{"compound": "OsNbLiGe", "space_group": "F-43m", "method": "DFT (r2SCAN)", "hole mass (harmonic mean over directions) [m_e]": 0.461}
{"compound": "Si6GeCSn4", "space_group": "C2", "system": "(001) plane strained biaxially by +2.4%, remaining dimensions unchanged", "method": "OFR2", "density of states within about 0.4 eV of the Fermi level [states/eV per atom]": 0.138}
{"compound": "HfSc2N2", "space_group": "R-3m", "method": "DFT (LDA)", "density of states within about 0.2 eV of the Fermi level [states/eV per atom]": 0.511}
{"compound": "Pt5Mg", "space_group": "Cmmm", "system": "uniaxially strained by +0.75% along [100]", "method": "DFT (r2SCAN)", "volume [Å³ per atom]": 15.2}
{"compound": "Ti7Mo", "space_group": "P4/mmm", "method": "hybrid DFT (HSE06)", "volume [Å³ per atom]": 16.8}
{"compound": "ThCaI4Br2", "space_group": "C2", "method": "rev-vdW-DF2", "remark": "doubtful", "hole mass (harmonic mean over directions) [m_e]": 1.323}
{"compound": "Hf3TiC4", "space_group": "Pmmm", "method": "DFT (PBEsol)", "density of states within about 0.2 eV of the Fermi level [states/eV per atom]": 0.140, "shear modulus (Hill average) [GPa]": 187.1, "Young's modulus (Hill average) [GPa]": 450.9, "Poisson's ratio (Hill average)": 0.205, "longitudinal speed of sound in a polycrystal [km/s]": 6.704, "transverse speed of sound in a polycrystal [km/s]": 4.085}
{"compound": "B19 AuTi martensite", "system": "(100) plane strained biaxially by -3%, remaining dimensions unchanged", "method": "hybrid DFT (HSE06)", "net magnetic moment [μB per atom]": 0.64}
{"compound": "ordered AlSnSe1.5S0.5", "space_group": "Fmm2", "system": "uniaxially strained by -4.5% along [010]", "method": "DFT (LDA)", "remark": "without LO-TO splitting", "highest zone-center phonon frequency [cm⁻¹]": 447}
{"compound": "ZnIrTi4", "space_group": "P4/mmm", "method": "hybrid DFT (HSE06)", "remark": "without LO-TO splitting", "highest zone-center phonon frequency [cm⁻¹]": 363}
{"compound": "Ta3Al5", "space_group": "Pmmm", "method": "DFT (PBEsol)", "remark": "without LO-TO splitting", "highest zone-center phonon frequency [cm⁻¹]": 354}
{"compound": "In2Au2MgNa", "space_group": "P-3m1", "method": "DFT (PBEsol)", "remark": "without LO-TO splitting", "highest zone-center phonon frequency [cm⁻¹]": 235}
{"compound": "Pt2AgAu5", "space_group": "I4/mmm", "system": "-3% uniaxial strain along [110]", "method": "PET-OMAD-S (machine-learned potential)", "volume [Å³ per atom]": 16.3}
{"compound": "Y2MgSiN4", "space_group": "I-42m", "method": "DFT (PBEsol)", "remark": "without LO-TO splitting", "highest zone-center phonon frequency [cm⁻¹]": 735}
{"compound": "r-boron nitride", "system": "uniaxially strained by +1.5% along [11-20]", "method": "DFT (LDA)", "calculated smallest direct gap [eV]": 4.535, "expt.": "BN (hexagonal (layered), P63/mmc): smallest direct gap = 6.42 eV (film, 300 K, photocurrent excitation spectroscopy)"}
{"compound": "Y3AgZn2", "space_group": "P4/mmm", "method": "DFT (PBEsol)", "lowest optical phonon at the zone centre (negative if imaginary) [cm⁻¹]": 75.73, "resistivity from phonons at 300 K (in the basal plane) [μΩ cm]": 54.31, "resistivity from phonons at 300 K (along c) [μΩ cm]": 80.97, "electron-phonon coupling constant λ": 0.483, "electrons' mean free path at 300 K [nm]": 3.072}